Calculated properties

Calculations on AsGa (P4_2/mnm, #136) (under biaxial strain of +1.2% in the (001) plane) with DFT (r2SCAN) yield an energy relative to the unstrained cell of 2.829 meV/atom and a mean in-plane stress, positive in tension of 1.555 GPa. Calculations on Li2SeSnSrTe3 (Cm, #8) with DFT-PBEsol yield a hole mass (harmonic mean over directions) of 0.482 m_e, a shear modulus (Hill average) of 12.33 GPa, a Young's modulus (Hill average) of 32.03 GPa, a highest zone-centre vibration of the computed cell of 325.8 cm⁻¹, an energy of mixing from Li2SrSnSe4 and Li2SrSnTe4 in the I-42m structure of 7.574 meV/atom and a Poisson's ratio (Hill average) of 0.299. Calculations on Hf2N4TaZr (Pmm2, #25) with DFT-PBEsol yield a bulk modulus of 294 GPa. Calculations on Pt4RuTa (F-43m, #216) with MACE-MPA-0 (machine-learned potential) yield a bulk modulus of 253 GPa. With DFT (r2SCAN), we obtain for AsCa2ClS2Sr2 (Imm2, #44) a hole mass (harmonic mean over directions) of 0.491 m_e. With r2SCAN+D3(BJ), we obtain for Br2Sr2Te (P-3m1, #164) a volume of 35.1 Å³/atom. With DFT (r2SCAN), we obtain for InAsO2 (R-3m) (on the lattice of InScO2) a lowest optical phonon at the zone centre (negative if imaginary) of -126.8 cm⁻¹. Calculations on CuPtZn4 (C2/m, #12) with DFT (r2SCAN) yield a density of states within about 0.2 eV of the Fermi level of 0.282 states/eV per atom, a Drude plasma energy (mean over directions) of 7.683 eV and a resistivity times mean free path, ρλ (mean over directions) of 8.867 10⁻¹⁶ Ω m². With DFT-PBEsol, we obtain for B11 AgTi (P4/nmm, #129) (uniaxial [110] strain of +0.8%) a lowest optical phonon at the zone centre (negative if imaginary) of 96.33 cm⁻¹. With DFT-PBEsol, we obtain for Au2Cr (P6_3/mmc, #194) (remark: not the ground state) a net moment of 1.25 μB/atom. Calculations on CoLa2MnSi6 (Amm2, #38) (under biaxial strain of -2.25% in the (001) plane) with DFT (LDA) yield a density of states within about 0.2 eV of the Fermi level of 0.434 states/eV per atom. With HSE06+D3(BJ), we obtain for Al2In2S3Te3 (Cm, #8) an energy of formation of -0.61 eV/atom. With WC, we obtain for ZrRh2Ni (P4/mmm) a density of states within about 0.2 eV of the Fermi level of 1.085 states/eV per atom and a mean Fermi velocity of 3.074 10⁵ m/s. With PET-OMAD-S+D3(BJ) (machine-learned potential), we obtain for In2PSb (R3m, #160) (remark: without LO-TO splitting) a top optical phonon of 317 cm-1. Calculations on AlFeO3 (Amm2, #38) with hybrid DFT (HSE06) (remark: not the ground state; doubtful) yield a lowest optical phonon at the zone centre (negative if imaginary) of 220.2 cm⁻¹. With MACE-MPA-0 (machine-learned potential), we obtain for CdBe3S3Se (Pmm2) (+1.5% uniaxial strain along [100]) a lowest optical phonon at the zone centre (negative if imaginary) of 68.63 cm⁻¹. Calculations on BaSnZn (Cmcm, #63) with hybrid DFT (HSE06) yield a volume of 32.0 Å³/atom. When BaSnZn (P63/mmc) is measured, the volume is 31.37 Å³/atom (diffraction). Calculations on MgMoO4 (C2/c, #15) with DFT-PBEsol yield a volume of 11.3 Å³/atom. In the lab, MgMoO4 (C2/m) shows a volume of 13.23 Å³/atom (293 K, diffraction). With optB86b-vdW, we obtain for BrCl3I8 (P1, #1) (remark: doubtful: it includes the strain energy of another functional's geometry) an energy of formation of -0.50 eV/atom. Calculations on ZrPtSSe3 (P3m1) (+2.25% biaxial strain in the (0001) plane, other dimensions held) with r2SCAN+D3(BJ) (remark: without LO-TO splitting) yield a top optical phonon of 304 cm-1. Calculations on CaLaPdCu (F-43m) with hybrid DFT (HSE06) yield a density of states within about 0.2 eV of the Fermi level of 0.498 states/eV per atom and a mean Fermi velocity of 6.340 10⁵ m/s. Calculations on BGaNP (P3m1, #156) (under 2 GPa) with hybrid DFT (HSE06) yield a computed smallest direct gap of 1.493 eV. With MACE-MPA-0+D3(BJ) (machine-learned potential), we obtain for Cs2PRb (Fm-3m, #225) a volume of 37.7 Å³/atom. Calculations on Sn2TaSe4Te2 (P3m1) with r2SCAN+D3(BJ) yield an energy of formation of -0.41 eV/atom.